First-principles data

As measured, WSe2 (single layer, P63/mmc) has a hole mass of 0.54 m_e (monolayer, film, ARPES). rev-vdW-DF2 gives WSe2 in P-6m2, hexagonal (remark: doubtful) a hole eff. mass (directional harmonic avg.) of 1.174 mₑ.
SevenNet-0 (machine-learned potential) gives Pt6Te5S in R32, rhombohedral a lowest optical phonon frequency at Γ (imaginary shown as negative) of -146.7 1/cm.
GGA-PBEsol predicts that TiHfN in P4/nmm, tetragonal (on the lattice of HfCrN) (remark: doubtful) has a Voigt–Reuss–Hill shear modulus of 133.7 GPa, an isotropic Young's modulus in the Voigt–Reuss–Hill (VRH) scheme of 347.7 GPa, a C33 of 367.7 GPa, a Poisson's ratio νH in the Hill approximation of 0.300, a polycrystalline longitudinal elastic wave velocity vl of 6.392 km/s and a vt (polycrystal) of 3.417 km/s.
MACE-MPA-0 (machine-learned potential) gives BaFe2Sb4O14 in C2/c a bulk modulus of 50 GPa.
PET-OMat-S (machine-learned potential) predicts that SnFeSc3 in Pm-3m, cubic has a Voigt–Reuss–Hill shear modulus of 28.45 GPa, an isotropic Young's modulus in the Voigt–Reuss–Hill (VRH) scheme of 74.53 GPa, a Poisson's ratio νH in the Hill approximation of 0.310, a polycrystalline longitudinal elastic wave velocity vl of 4.702 km/s, a vt (polycrystal) of 2.469 km/s and a Debye characteristic temperature from elastic data of 293.3 K.
HSE gives hcp Mn (at 10 GPa, started as hcp) (remark: doubtful) an average Fermi velocity of 4.973 10⁵ m/s.
WC predicts that K3MoTe4 in I-43m has a net magnetic moment μ of 0.12 Bohr magnetons per atom.
GGA-PBEsol gives PbCdSeTe in P4/nmm, tetragonal a volume of 28.4 A^3/atom.
TASK gives Al3InRh4 in P4/mmm, tetragonal (-3% biaxial strain in the (001) plane, other dimensions held) a computed energy gap of 0.00 eV.
Experiment gives C4H4GaI3N2 (P-1) a = 7.149, b = 9.399, c = 9.517 Å (single crystal, 123 K, single-crystal X-ray diffraction, on the paper's own axes). r2SCAN+D3(BJ) predicts that C4H4GaI3N2 in P-1 (-1.2% biaxial strain in the (010) plane) has a cell parameter a of 7.105 Å, a b of 9.377 Å, a c-axis length of 9.333 Å, a D_calc of 3.292 g/cm³, an average nearest-neighbor distance of 1.495 Å and a shortest C–neighbor distance in the first coordination shell of 1.082 Å.
GGA-PBEsol gives V2NbZrGe2 in P4mm, tetragonal a near-Fermi-level density of states (DOS, window half-width ≈ 0.2 eV) of 0.453 states/eV per atom.
WC gives Pt5Co3 in Pmm2, orthorhombic a near-Fermi-level density of states (DOS, window half-width ≈ 0.2 eV) of 1.129 states/eV per atom, a spin polarization near EF of -42.08 % and a maximum atom-resolved spin moment of 1.941 μB.